According to PBEsol+D3(BJ), KLuS2 (R-3m) ((10-10)-plane biaxial strain: -1.5%) has an atomic volume of 22.4 Å3/atom. As measured, unstrained KLuS2 (R-3m) has a volume of 24.61 Å³/atom (301 K, diffraction).
At the LDA level, MgHg3S2Se2 (P3m1) shows an atomic volume of 25.9 Å3/atom.
At the PBEsol level, Mn2ZnAl (P4/mmm) shows an atomic volume of 12.7 Å3/atom.
At the r²SCAN level, β1-NiZn (P4/mmm) shows an atomic volume of 11.6 Å3/atom. As measured, NiZn (P4/mmm) has a volume of 12.19 Å³/atom (diffraction).
According to PBEsol, NiV2 (Fm-3m) has a wavenumber of the lowest-lying optical phonon at the Brillouin zone centre (negative if imaginary) of 227.6 1/cm.
At the PBE level, Mg2Cd3STe4 (Cm) (-2.4% uniaxial strain along [010]) (remark: doubtful) shows a hole conductivity effective mass (directional harmonic mean) of 0.532 m₀.
At the PBEsol level, NbWAl10 (P312) shows a formation energy of -0.19 eV/atom.
At the PBEsol level, Rh2O3(II)-type Ga2O3 (+2.4% biaxial strain in (001), no Poisson relaxation) shows a hole conductivity effective mass (directional harmonic mean) of 1.706 m₀, a strain energy Es of 15.98 meV/atom and a mean biaxial stress (tension positive) of 11.08 GPa.